Zn$_2$Cd$_2$TeSe$_3$ in No. 5, Li$_{\mathrm{Zn}}$ | a hydrogen-like model (on r2SCAN+rVV10's band mass) (remark: a hydrogen-like estimate) | acceptor ionisation energy (E$_A$ − E$_V$) 0.05 eV | trap depth of the deepest defect level, relative to the nearest band edge 0.05 eV
PtNi$_7$Si$_8$(01-1) slab in No. 2, non-spin-polarized | r²SCAN | γ$_{surf}$ 1.9 J m-2
Bi$_4$GeSe$_7$ in No. 164, Zn$_{\mathrm{i}}$ | the study of a defect (r2SCAN+rVV10, against HSE06's band edges) | E$_{form}$ (mid-gap Fermi level, growth conditions favoring the defect) 0.49 eV | formation energy of the interstitial with the Fermi level at midgap, referenced to the pure element -0.69 eV
HgAgSbSe$_2$ in No. 11 | HSE | theoretical smallest valence-to-conduction band separation at the same k-point 0.74 eV
Nb$_4$FeSe$_8$(0001) slab in No. 194 | r2SCAN+rVV10 | γ$_{surf}$ 0.6 J m-2
Ti$_2$PbO$_6$ in No. 12 | QSGW with the vertex | bandgap E$_g$ (QSGW + vertex) 3.26 eV | lowest direct QP bandgap (QSGW incl. vertex correction) 3.61 eV
Sn$_{15}$GaO$_{32}$ in No. 69 | B3LYP (remark: the magnetic order is undecided) | max. atomic moment 0.19 μB | saturation magnetisation μ_0M_s 0.02 T
RhBi$_{16}$Ge$_{16}$Te$_{47}$ in No. 1 | r2SCAN+rVV10 | formation enthalpy -0.2 eV/atom
half-Heusler SnPdZr | r2SCAN+rVV10 | volume per atom 21 Å^3/atom; vs experiment: volume = 21.05 Å³/atom (diffraction)
Sn$_3$AgCs in No. 107 | r2SCAN+rVV10 | total magnetic moment per atom 0.0 μB/atom
PtRh$_{23}$Nb$_8$ in No. 123 | r²SCAN | volume per atom 14 Å^3/atom
HgLi$_2$SiSe$_4$ in No. 31 | r2SCAN+rVV10 | rigidity modulus 15 GPa | Young's modulus (Y) 39 GPa